Calculated properties

## LuZn3Ga (I4mm)
DFT (r2SCAN) results
mean atomic volume: 17 A^3/atom

## CuSn3S8 (P-3m1)
DFT-PBEsol results
mean atomic volume: 20 A^3/atom

## Na2Ba4O (C222)
r²SCAN+rVV10 results
mean atomic volume: 50 A^3/atom

## Li4Sr3Mg13P4 (P4/nmm)
DFT (r2SCAN) results
mean atomic volume: 22 A^3/atom

## PdHg2 (P4/mmm)
DFT (r2SCAN) results
mean atomic volume: 22 A^3/atom

## rocksalt ZnO
DFT (r2SCAN) results
mean atomic volume: 10 A^3/atom
expt.: ZnO (P63mc): volume 11.90 Å³/atom (293 K, diffraction)

## PdP4S3 (I-43m)
r²SCAN+rVV10 results
mean atomic volume: 32 A^3/atom

## LiRhH (P4/mmm)
vdW-DF-cx results
mean atomic volume: 10 A^3/atom

## InTeBr (P2_1/c)
r²SCAN+rVV10 results
mean atomic volume: 35 A^3/atom
expt.: volume 34.31 Å³/atom (diffraction)

## PrZr3F15 (R3m)
DFT (r2SCAN) results
mean atomic volume: 14 A^3/atom
expt.: volume 14.09 Å³/atom (293 K, diffraction)

## Li4IrPt3 (P-6m2)
DFT (r2SCAN) results
mean atomic volume: 13 A^3/atom

## BiGaO3 (Pcca)
DFT (r2SCAN) results
mean atomic volume: 14 A^3/atom

## Rb2S2 (P-62m)
r²SCAN+rVV10 results
mean atomic volume: 34 A^3/atom
expt.: Rb2S2 (R-3m): volume 39.38 Å³/atom (diffraction)

## Li2CN2 (I4/mmm)
r²SCAN+rVV10 results
mean atomic volume: 12 A^3/atom
expt.: volume 11.78 Å³/atom (diffraction)

## K2Cu2ThS4 (C2/m)
DFT (r2SCAN) results
mean atomic volume: 23 A^3/atom

## IrPoI (C2/m)
r²SCAN+rVV10 results
mean atomic volume: 29 A^3/atom